Ba2SeSI2 (C2) by r²SCAN → atomic volume 38.6 Å3/atom
cubic LuAg2In (#225) by r²SCAN → electrical resistivity at 300 K 18.1 μΩ·cm
ThCr2Si2-type LaCo2P2 (I4/mmm), at 2 GPa by GGA-PBEsol (remark: without LO-TO splitting) → highest optical phonon frequency at Γ 392 1/cm; vs measured: LaCo2P2 (I4/mmm) at ambient pressure: highest zone-centre phonon = 347.6 cm⁻¹ (single crystal, Raman)
tetragonal YOF (#129) by HSE → calculated energy band gap 4.35 eV; vs measured: YOF (R-3m): band gap = 7.2 eV (powder)
tetragonal ordered GaP0.6Sb0.4 (#119) by r²SCAN → K0 70 GPa
orthorhombic Sb2Se3 (#62) by RS-DDH → calculated smallest direct gap 1.284 eV; vs measured: smallest direct gap = 1.17 eV (orthorhombic, 298 K)
Cs2Pd2PtSe4 (Fmmm), -1.5% biaxial strain in the (010) plane by r²SCAN → lowest q = 0 optical phonon frequency ν_opt (minus sign if imaginary) 45.19 1/cm, relative permittivity εr (electronic contribution, averaged over directions) 6.542, mean long-wavelength refractive index 2.558
monoclinic ordered PtGeTe0.5S0.5 (#4), under an applied pressure of 10 GPa by r²SCAN → lowest q = 0 optical phonon frequency ν_opt (minus sign if imaginary) 97.56 1/cm
rhombohedral Hg7S5Se2 (#160) by r²SCAN → E_form -0.23 eV atom⁻¹
tetragonal Cu3Al2 (#139) by HSE → calculated energy band gap 0.00 eV; vs measured: Cu3Al2 (δ): band gap = 0 eV (metallic, no gap)
β-Sn3N4 (#176) by r²SCAN → effective mass of electrons 0.11 mₑ
Bi2O2Te (I4/mmm) by DFT-LDA → calculated energy band gap 0.00 eV
tetragonal NbPdSi (#107) by SevenNet-l3i5 (machine-learned potential) → elastic stiffness constant C44 52.32 GPa, Hill-averaged Poisson ratio 0.440, speed of sound (longitudinal, polycrystalline) 5.052 km/s, isotropic aggregate VS 1.654 km/s, θD^el 223.3 K
monoclinic Fr2KIBr2 (#12) by GGA-PBEsol → E_form -1.74 eV atom⁻¹
cubic SiSe2 (#205) by GGA-PBEsol → atomic volume 19.1 Å3/atom; vs measured: SiSe2 (Ibam): volume = 28.25 Å³/atom (diffraction)
BaPt2Cu2 (I4/mmm) by HSE → mean density of states in a window of roughly ±0.2 eV centred on EF 0.249 states/eV per atom